Compound & Space group & System & Theory & Remark & Result & experiment \\
\hline
orthorhombic CsDyZnTe$_3$ & #63 & on the r2SCAN+rVV10 structure & PBE0 & 4f levels left out & calculated band gap 2.71 eV & band gap = 2.12 eV (approximate value) \\
orthorhombic SiSe2 & Ibam & - & BLYP & it relaxed far from the starting structure & lattice constant a 11.072 Å; lattice constant b 18.840 Å; lattice constant c 6.067 Å & a = 6.003 Å (quoted from Pearson's Handbook, on the paper's own axes) \\
MoBr3 & Pmmn & - & HSEsol & in its own antiferromagnetic order & magnetic moment 0.00 μB/atom & - \\
BeTe & F-43m & - & r2SCAN+D3 & - & lattice constant a 5.623 Å & a = 5.61 Å (sphalerite) \\
tetragonal BaC$_2$ & #139 & - & revTPSS & - & formation energy -0.04 eV/atom & formation enthalpy = -74.9 kJ/mol (298.15 K) \\
monoclinic H$_3$PO$_4$ & #14 & - & revPBE & it relaxed far from the starting structure & lattice constant a 6.115 Å; lattice constant b 4.959 Å; lattice constant c 14.419 Å; cell angle β 95.09 degrees & - \\
NaI & Fm-3m & - & r2SCANh & - & volume 33.7 Å³/atom & volume = 33.90 Å³/atom (diffraction) \\
delta-YH$_2$ & - & - & HSE06+D3 & - & lattice constant a 5.120 Å & a = 5.205 Å \\